According to DFT-PBE, WC-type MoP has a D(E) averaged from about 0.2 eV below to about 0.2 eV above E_F of 0.406 states/eV per atom and a ⟨v_F⟩ of 6.010 10⁵ m/s.

At the rev-vdW-DF2 level, Ti2WMoTe8 in P-6m2 (-0.8% [1-100] uniaxial strain) shows a cell parameter a of 3.618 Å, a c lattice constant of 27.65 Å, a D_calc of 7.361 g/cc, an average nearest-neighbor distance ⟨d_NN⟩ of 2.757 Å, a minimum distance from Ti to its nearest neighbors of 2.765 Å and a largest Ti–ligand distance in the first coordination shell of 2.768 Å.

At the DFT-PBEsol level, 6H-SiC in P6_3mc (+2% biaxial (0001) strain at constant perpendicular cell length) shows an average nearest-neighbor distance ⟨d_NN⟩ of 1.900 Å, a minimum distance from C to its nearest neighbors of 1.898 Å and a largest C–ligand distance in the first coordination shell of 1.918 Å.

At the PET-OMAD-S+D3(BJ) (machine-learned potential) level, BaI2 in P-3m1 shows a volume of 45.8 Å3/atom. Experiment gives BaI2 (Pnma) a volume of 42.18 Å³/atom (diffraction).

At the GLLB-SC level, MgZnSSe in P3m1 (biaxially strained by +1.2% in the (0001) plane) shows a conduction-band effective mass of 0.18 m₀.

According to rev-vdW-DF2, SnZnO2 in Pm (at a pressure of 0.5 GPa) has a cell parameter a of 4.555 Å, a b-axis lattice constant of 3.309 Å, a c lattice constant of 5.312 Å, a D_calc of 4.927 g/cc, an average nearest-neighbor distance ⟨d_NN⟩ of 1.958 Å and a minimum distance from O to its nearest neighbors of 1.911 Å.

At the GFN1-xTB (tight binding) level, a sheet of MoS2 (+1.5% uniaxial strain along a shortest lattice vector) shows a hole conductivity effective mass (directional harmonic mean) of 1.103 m₀, an energy relative to the unstrained structure of 1.656 meV per atom and a uniaxial stress as force per unit width (positive for tension) of 1.115 N/m.

According to DFT-r2SCAN, akimotoite (MgSiO3) (biaxially strained by +1.5% in the (0001) plane) has a volume of 9.0 Å3/atom. Measurements on unstrained MgSiO3 (R-3) find a volume of 8.75 Å³/atom (diffraction).

According to DFT-PBE, BaSrTi2O6 in Pm (biaxially strained by -1.2% in the (001) plane) has a volume of 12.9 Å3/atom.

At the DFT-PBEsol level, CuCrO2 in C2/m (+2.4% [001] uniaxial strain, lateral dimensions fixed) shows an average nearest-neighbor distance ⟨d_NN⟩ of 1.904 Å, a minimum distance from O to its nearest neighbors of 1.877 Å and a largest O–ligand distance in the first coordination shell of 1.988 Å.

According to rSCAN, RuIr2Si6 in P-3m1 has a computed electronic band gap of 0.00 eV.

According to DFT-HSE06, Zn5S4Te in R3m has a computed electronic band gap of 1.16 eV.

At the DFT-PBE level, Sn5Si3 in P3m1 shows a volume of 30.0 Å3/atom.

According to DFT-PBEsol, a sheet of CuMgAsBr has a D(E) averaged from about 0.2 eV below to about 0.2 eV above E_F of 0.231 states/eV per atom.

At the SevenNet-0+D3(BJ) (machine-learned potential) level, CdTaSbO6 in F-43m (remark: without LO-TO splitting) shows an ω_max(Γ) of 951 1/cm.

According to PET-OMat-S (machine-learned potential), HfZrRu3N5 in Imm2 has a lowest q = 0 optical phonon frequency ν_opt (minus sign if imaginary) of -99.73 1/cm.